At the SevenNet-l3i5 (machine-learned potential) level, monoclinic GaAl₅SbAs₅ [Pm] shows a volume of 24.8 Å³/atom.
At the MACE-MPA-0 (machine-learned potential) level, orthorhombic Li₄GeO₄ [Cmcm] shows a volume of 10.1 Å³/atom. Experimentally, Li4GeO4 (Cmcm) has a volume of 9.60 Å³/atom (diffraction).
At the SevenNet-l3i5 (machine-learned potential) level, cubic K₂NiF₆ [Fm-3m] shows a volume of 15.5 Å³/atom.
According to DFT-PBEsol, L12 Cu3Au [Pm-3m] has a volume of 13.0 Å³/atom. Measurements on it find a volume of 13.08 Å³/atom (diffraction).
At the MACE-MPA-0 (machine-learned potential) level, orthorhombic Ta₂CrSi₆ [C222] shows a volume of 13.8 Å³/atom.
At the PBE+D3(BJ) level, monoclinic Hf₃ZrSe₈ [C2/m] shows a volume of 24.2 Å³/atom.
At the SevenNet-l3i5 (machine-learned potential) level, TaNbN2 [Imm2] shows a volume of 11.0 Å³/atom.
According to PET-OMat-S (machine-learned potential), tetragonal K₄Na₂MnCl₈ [I4/mmm] has a volume of 30.5 Å³/atom.
At the DFT-PBEsol level, monoclinic ScAlSi₂O₇ [C2] shows a volume of 10.5 Å³/atom.
According to DFT-PBEsol, tetragonal NiSi₂ [I4/mcm] has a volume of 12.2 Å³/atom. As measured, NiSi2 (Fm-3m) has a volume of 13.17 Å³/atom (diffraction).
At the MACE-MPA-0 (machine-learned potential) level, tetragonal ZnO [P4₂/mnm] shows a volume of 13.0 Å³/atom. In the lab, ZnO (P63mc) shows a volume of 11.90 Å³/atom (293 K, diffraction).
At the DFT-r2SCAN level, hexagonal AuCu [P-6m2] shows a volume of 14.9 Å³/atom. When AuCu (P4/mmm) is measured, the volume is 14.39 Å³/atom (diffraction).